First-principles data

Al4TiO8 (space group C2/m); hybrid DFT (HSE06); E_f: -3.2 eV/atom
cubic NbRuCuAl (space group #216); hybrid DFT (HSE06); density of states N(E) averaged over approximately EF ± 0.2 eV: 0.713 states/eV per atom; Fermi velocity averaged over the Fermi surface: 3.479 10⁵ m/s
hexagonal MoRhNi (space group #194), on the lattice of TaRhNi; DFT-PBEsol (remark: without LO-TO splitting); highest phonon wavenumber at q = 0 (without LO–TO splitting): 230 cm^-1
tetragonal LaTi₂PdRh (space group #107); MS-B86bl; volume: 20 Å^3/atom
orthorhombic ordered InP₀.₄Sb₀.₆ (space group #44); r2SCAN+D4; E_f: -0.2 eV/atom
RbZnP (space group P63/mmc); hybrid DFT (HSE06) (remark: without LO-TO splitting); highest phonon wavenumber at q = 0 (without LO–TO splitting): 312 cm^-1
monoclinic TiSnPt₂S₇Te (space group #8); OFR2; hole effective mass (harmonic mean over directions): 0.674 m0
monoclinic Sr₃NF₃ (space group #11), on the lattice of Ba3NF3; hybrid DFT (HSE06); calculated minimum direct energy gap: 2.529 eV
Sr2CaF6 (space group Immm); DFT-PBEsol; calculated energy band gap: 6.9 eV
orthorhombic MgAgZn (space group #74); DFT (r2SCAN); density of states N(E) averaged over approximately EF ± 0.2 eV: 0.248 states/eV per atom; intraband plasma frequency ωp (isotropic average): 6.516 eV; direction-averaged resistivity scaling figure of merit (ρ0λ): 13.15 10⁻¹⁶ Ω m²
Cs2ZnF5 (space group P4/mmm), +2% biaxial strain in the (001) plane; DFT (LDA) (remark: without LO-TO splitting); highest phonon wavenumber at q = 0 (without LO–TO splitting): 458 cm^-1
Ta5W (space group P2/m); HSEsol+SOC; volume: 17 Å^3/atom
delafossite ScCuO₂ (space group #166), +1.5% biaxial strain in the (11-20) plane; DFT (r2SCAN); wavenumber of the lowest-lying optical phonon at the Brillouin zone centre (negative if imaginary): 138.6 cm^-1
LiGaSeS (space group I212121), -0.75% biaxial strain in the (001) plane; hybrid DFT (HSE06); wavenumber of the lowest-lying optical phonon at the Brillouin zone centre (negative if imaginary): 90.97 cm^-1
triclinic Cu₂HgGeTeSSe₂ (space group #1); PET-OMAD-S (machine-learned potential); E_f: -0.2 eV/atom
La2O2Se (space group I4/mmm), -1% biaxial strain in the (001) plane; PET-OMat-S (machine-learned potential); volume: 21 Å^3/atom [experiment: unstrained La2O2Se (P-3m1): volume 20.44 Å³/atom (diffraction)]